Simulation summary

When Fe2CoNi (space group Pmmm) (-1% biaxial strain in the (001) plane) is calculated with EAM (force field), the volume is 11.2 A^3/atom.
When FeSi-type ruthenium monosilicide (biaxially strained by -0.75% in the (001) plane) is calculated with PBE, the volume is 13.2 A^3/atom.
We ran PET-OMAD-S+D3(BJ) (machine-learned potential) on rhombohedral AuPAsBr (space group R3m, no. 160) and found that its volume is 22.6 A^3/atom.
When unstrained MnGeO3 (Pbca) is measured, the volume is 12.07 Å³/atom (diffraction). We ran PBEsol on ilmenite-type MnGeO3 (space group R-3) (+1.6% biaxial strain in the (0001) plane) and found that its volume is 10.6 A^3/atom.
As measured, unstrained SiO2 (P3221) has a volume of 12.55 Å³/atom (diffraction). We ran BKS (force field) on α-quartz silica (space group P3221, no. 154) (biaxially strained by -1% in the (0001) plane) and found that its volume is 12.5 A^3/atom.
When rhombohedral ScY2AlO6 (space group R3, no. 146) is calculated with PBEsol, the volume is 12.0 A^3/atom.
We ran PET-OMAD-S (machine-learned potential) on monoclinic ordered Al0.5In0.5N (space group P2/m, no. 10) (P2/m configuration, 56% heteroatomic pairs) and found that its volume is 10.5 A^3/atom.
We ran PBEsol on cubic InBSF4 (space group F-43m, no. 216) and found that its volume is 12.5 A^3/atom.
When trigonal Mo2VN3 (space group P-3m1, no. 164) (external pressure of 1.5 GPa) is calculated with PBEsol, the volume is 9.3 A^3/atom.
When hexagonal ordered Ge1.5Sn1.5N4 (space group P-6, no. 174) (external pressure of 10 GPa) is calculated with PET-OMat-S (machine-learned potential), the volume is 13.3 A^3/atom.
When rhombohedral ordered Ta0.5Nb0.5Co2 (space group R-3m, no. 166) (AFM stacking of FM (11-20) layers) is calculated with PBEsol, the volume is 12.3 A^3/atom.
We ran MACE-MPA-0 (machine-learned potential) on trigonal K3ClI2 (space group P-3m1, no. 164) (biaxially strained by +2.4% in the (11-20) plane) and found that its volume is 42.3 A^3/atom.
When monoclinic RuNiGe2 (space group P21/m, no. 11) (biaxially strained by +2.4% in the (001) plane) is calculated with LDA, the volume is 14.0 A^3/atom.
We ran r²SCAN on ZrSi2CGe2 (space group Cm) and found that its volume is 18.0 A^3/atom.
We ran LDA on BaPbZr2O6 (space group Pmm2) (+1.5% uniaxial strain along [001]) and found that its volume is 14.2 A^3/atom.
When monoclinic MgCd2Zn2O5 (space group C2/m, no. 12) (-2.25% strain applied along the [100] axis) is calculated with PBE, the volume is 11.5 A^3/atom.
Measurements on NiGe (Pnma) find a volume of 13.40 Å³/atom (diffraction). When orthorhombic nickel germanide is calculated with PBE, the volume is 13.7 A^3/atom.
We ran PBEsol on monoclinic BiSbSe3 (space group Cc, no. 9) and found that its volume is 26.9 A^3/atom.
We ran LDA on monoclinic WMo2VSeO7 (space group Cm, no. 8) and found that its volume is 12.1 A^3/atom.
We ran PET-OMat-S (machine-learned potential) on rhombohedral Al2SbCl (space group R-3m, no. 166) and found that its volume is 24.8 A^3/atom.
We ran PBEsol on tetragonal Sr2HfPbO6 (space group P4/mmm, no. 123) (external pressure of 6 GPa) and found that its volume is 13.9 A^3/atom.
When SnBi2Te4 (space group Cmme) is calculated with PET-OMAD-S (machine-learned potential), the volume is 33.9 A^3/atom.
When Al4P3As (space group R3m) is calculated with GFN1-xTB (tight binding), the volume is 21.5 A^3/atom.
We ran PBE on triclinic NaNbOH3 (space group P-1, no. 2) (external pressure of 3 GPa) and found that its volume is 10.8 A^3/atom.